DFT results

According to PBEsol, Mg3BN3 in P4/mmm has a cell volume per atom of 10.7 Å³/atom. As measured, Mg3BN3 (P63/mmc) has a volume of 12.46 Å³/atom (diffraction).

At the PBEsol level, rubidium germanide (RbGe) in P-62m (remark: doubtful) shows a low-frequency dielectric constant of 9.3.

According to MACE-MPA-0+D3(BJ) (machine-learned potential), ordered Ba0.25Sr0.75O2 in Immm has a highest Γ-point phonon frequency of the simulation cell of 899.5 cm⁻¹.

At the HSE06 level, Sc2GeS in R-3m shows a density of states within about 0.2 eV of the Fermi energy of 0.164 states/eV per atom, an average band velocity magnitude at E_F of 6.261 10⁵ m/s, a polycrystalline shear modulus in the Voigt-Reuss-Hill approximation of 51.57 GPa, a Hill Young's modulus E_H of 128.4 GPa, a C11 of 137.6 GPa and a C12 of 52.86 GPa.

According to PBEsol, Sr3V2O8 in R-3m (+3% biaxial strain in the (10-10) plane, other dimensions held) has a strain energy of 16.26 meV/atom and a ⟨σ_∥⟩ (tension positive) of 5.710 GPa.

At the r2SCAN level, intermetallic Nb8Hf in I4/mmm shows a minimum optical phonon frequency ω_min at the Γ point (imaginary modes negative) of 87.74 cm⁻¹.

At the PET-OMAD-S (machine-learned potential) level, strontium magnesium arsenide (SrMg2As2) in P-3m1 (uniaxial [0001] strain of +4.5%) shows a strain energy of 10.81 meV/atom and a uniaxial normal stress (compression negative) of 3.178 GPa.

At the r2SCAN level, CuSrO6I in P312 (remark: doubtful: two programs disagree under PBEsol) shows a total magnetic moment per atom of 0.22 μB per atom.

According to PBEsol, Cu4SnSiS6 in Cm (-3.6% biaxial strain in the (001) plane, other dimensions held) has a minimum optical phonon frequency ω_min at the Γ point (imaginary modes negative) of 55.71 cm⁻¹.

At the HSE06@PBE level, SrZn2As2 in P-3m1 (on the lattice of SrZn2P2) shows a calculated energy band gap of 1.27 eV.

At the PBEsol level, InLiSn in F-43m shows a total EPC strength λ of 0.898 and an electronic mean free path at T = 300 K of 5.744 nm.

According to r2SCAN, iron silicide (FeSi) in Pm-3m ((110) biaxial strain, ε = -2%) has a minimum optical phonon frequency ω_min at the Γ point (imaginary modes negative) of 313.3 cm⁻¹.

At the PBEsol level, Zn3Be2S2Se3 in R3m shows a heat of formation of -0.75 eV per atom.

According to PBEsol, Li4IClBr2 in I-4 (remark: without LO-TO splitting) has a top zone-centre optical mode of 369 cm⁻¹.

According to PBEsol+DMFT, intermetallic Nb4Al3 in P6/mmm has a largest persistent d-electron local moment in the paramagnet of 0.179 μ_B, a largest instantaneous d-electron local moment of 1.750 μ_B and a ratio of the quasiparticle effective mass to the band mass of 1.132.

According to PBEsol, intermetallic CoNb in P4/mmm has a calculated energy band gap of 0.00 eV.